DFT results

MACE-MPA-0 (machine-learned potential) run on TaMoN (P4/nmm) finished: volume = 12.3 Å³ per atom [observed: volume = 12.34 Å³/atom (diffraction)]
GW (G0W0@PBE) run on BaPbSn2O6 (Amm2) finished: theoretical minimum direct band gap = 3.036 eV
rVV10 run on Ge2VBiS5 (P3m1) finished: cell length a = 3.848 Å, unit-cell parameter c = 15.27 Å, ρ_calc = 4.796 g/cm³, mean nearest-neighbour (NN) spacing = 2.638 Å, smallest first-neighbour distance of germanium = 2.698 Å, longest center-to-vertex distance in the Ge coordination polyhedron = 2.778 Å
PBE+D3(BJ) run on CdHgCl2Br2 (P21/m), -0.8% uniaxial strain along [010] (remark: doubtful) finished: hole effective mass mh* harmonically averaged over directions = 1.199 m_e
DFT (PBE) run on MgZn6Se7 (R3m), +0.8% biaxial strain parallel to (0001) finished: electron effective mass m* = 0.10 m_e
PET-OMat-S (machine-learned potential) run on AuCuPb4Sn4 (C2), +2% biaxial strain parallel to (001) finished: volume = 28.1 Å³ per atom
DFT (PBEsol) run on SiGe7 (P-43m), -1.5% biaxial strain parallel to (001) (remark: doubtful: the gap is so narrow that the bands may be crossed or inverted) finished: theoretical minimum direct band gap = 0.089 eV
PBE+D3(BJ) run on GaS, sheet finished: CBM depth below vacuum = 3.81 eV
TPSS run on Hf2Zr3O10 (R-3m), under 6 GPa finished: theoretical minimum direct band gap = 3.845 eV
DFT (PBEsol) run on tetragonal AgGaS2 finished: volume = 21.0 Å³ per atom [observed: volume = 21.30 Å³/atom (diffraction)]
DFT (PBE) run on PtNiGeSi (P21/m), shear strain of +6.75% between the [001] and [010] directions finished: density of states within about 0.2 eV of the Fermi energy = 0.373 states/eV per atom, strain energy = 12.11 meV atom⁻¹, τ_shear = 3.866 GPa
DFT (PBEsol) run on ThBi2 (P4/nmm), at 4 GPa finished: density of states within about 0.2 eV of the Fermi energy = 0.390 states/eV per atom
SevenNet-l3i5 (machine-learned potential) run on SrMg2N2 (P4mm) finished: isotropic shear modulus μ (Hill approximation) = 20.03 GPa, VRH Young's modulus = 54.74 GPa, elastic stiffness constant C11 = 150.3 GPa, elastic stiffness constant C12 = 19.52 GPa, elastic stiffness constant C13 = 37.02 GPa, elastic stiffness constant C33 = 127.5 GPa
DFT (PBE) run on Mg2SO (P4/mmm), -0.5% biaxial strain parallel to (001) finished: theoretical minimum direct band gap = 3.082 eV
HSE06@PBE run on GeSn3O4, nanosheet finished: theoretical minimum direct band gap = 3.826 eV
DFT (PBE) run on SnPtS4, nanosheet, in-plane εxx = εyy = +0.5% finished: CBM depth below vacuum = 4.92 eV